DFT results

ZnAl₂Te₄ (P4̄2m, tetragonal) / HSE06 / lattice parameter a: 5.936 angstrom / cell parameter along the c axis: 6.114 angstrom / density: 4.854 g cm⁻³ / average nearest-neighbor distance: 2.644 angstrom; vs experiment: ZnAl2Te4 (phase not stated): density 4.955 g/cm³ (x-ray density)
C₂H₆N₁₀O₂ (P1̄, triclinic), at 3 GPa / HSE06+D3 / calculated lowest direct bandgap: 4.475 eV
ThTlCuSe₃ (Cmcm, orthorhombic) / HSE06 / calculated lowest direct bandgap: 2.510 eV / median of the optical transition energies: 5.393 eV
Sn₃S₂Te₄ (P3m1, trigonal) / r2SCAN+rVV10 / near-Fermi-level density of states (DOS, window half-width ≈ 0.2 eV): 0.223 states/eV per atom
PtPd₃ (Cmmm, orthorhombic) / PET-OMat-S (machine-learned potential) / K0: 185 GPa
N (P1̄, triclinic) / LDA (remark: doubtful) / harmonic average of the effective mass of holes over crystal directions: 4.935 m0
PbH₄O₂Br₂ (C2/m, monoclinic) / PBEsol / effective mass of electrons: 0.61 m0
ZrTa₆C₇ (C2/m, monoclinic), +2% (001) biaxial strain / PBEsol / near-Fermi-level density of states (DOS, window half-width ≈ 0.4 eV): 0.306 states/eV per atom / ΔE vs. the undeformed cell: 17.64 meV per atom / mean in-plane stress (negative in compression): 12.24 GPa
PuAu₅ (P6/mmm, hexagonal) / PBEsol / atomic volume: 20.1 A^3/atom
C₄H₃N₃ (Pc, monoclinic), uniaxially strained by +3% along [001] / LDA / atomic volume: 9.8 A^3/atom; vs experiment: unstrained C4H3N3 (Pc): volume 10.74 Å³/atom (158 K, diffraction)
HoNi9Si2 (I41/amd) / PBE / lattice parameter a: 9.743 angstrom / cell parameter along the c axis: 6.142 angstrom
HfPd₂ (I4/mmm, tetragonal) / r2SCAN / atomic volume: 16.8 A^3/atom
PtPd₃Co₄ (I4/mmm, tetragonal) / rMS-RPBEl / near-Fermi-level density of states (DOS, window half-width ≈ 0.2 eV): 0.820 states/eV per atom / spin polarization around the Fermi energy: -59.43 % / maximum site-projected spin moment: 2.055 Bohr magnetons
Pb₂MgZnS₄ (Pm, monoclinic) / LDA (remark: doubtful: it includes the strain energy of another functional's geometry) / ΔEf: -0.76 eV per atom
MgCd₂Te₃ (C2, monoclinic), shear strain of +4.5% between the [100] and [010] directions / HSE06 / calculated lowest direct bandgap: 1.580 eV
NbV₂W₉ (Immm, orthorhombic) / r2SCAN / lattice parameter a: 4.453 angstrom / b lattice parameter: 6.298 angstrom / cell parameter along the c axis: 13.35 angstrom / density: 16.41 g cm⁻³ / average nearest-neighbor distance: 2.700 angstrom / distance from tungsten to the closest atom in its first coordination shell: 2.684 angstrom